{"compound": "CaZnPH", "space_group": "P3m1", "method": "hybrid DFT (HSE06)", "calculated VBM–CBM gap [eV]": 1.82}
{"compound": "YTiGe", "space_group": "P4/nmm", "method": "DFT (r2SCAN)", "formation energy [eV atom⁻¹]": -0.81}
{"compound": "LuYMg2Hg4", "space_group": "P4/mmm", "method": "DFT (r2SCAN)", "mass per unit volume [g cm⁻³]": 10.44, "decomposition energy ΔE_d (compound minus competing phases) [meV atom⁻¹]": -1, "crystal binding energy relative to isolated atoms [eV atom⁻¹]": 2.21, "density of states at the Fermi level [per eV per atom]": 0.29}
{"compound": "CaHAsO4", "space_group": "P1", "method": "DFT (r2SCAN)", "high-frequency dielectric constant": 2.89, "frequency of the softest optical mode at the Brillouin-zone center [1/cm]": 69, "maximum zone-center phonon frequency with LO-TO splitting [1/cm]": 2853, "mean wavenumber of the polar vibrational modes [1/cm]": 184}
{"compound": "Li2HgO2", "space_group": "I4/mmm", "method": "DFT (r2SCAN)", "high-frequency dielectric constant": 4.53}
{"compound": "NiGa", "space_group": "P2_13", "method": "PBEsol, at 300 K with vibrations", "PBEsol volume at room temperature including vibrational effects [Å^3/atom]": 12.31, "experiment": "NiGa (Pm-3m): volume 12.09 Å³/atom (diffraction)"}
{"compound": "Zr3C2", "space_group": "Fddd", "method": "DFT (r2SCAN)", "formation energy [eV atom⁻¹]": -0.89}
{"compound": "As2P2S", "space_group": "Cmcm", "method": "DFT (r2SCAN)", "formation energy [eV atom⁻¹]": 0.00}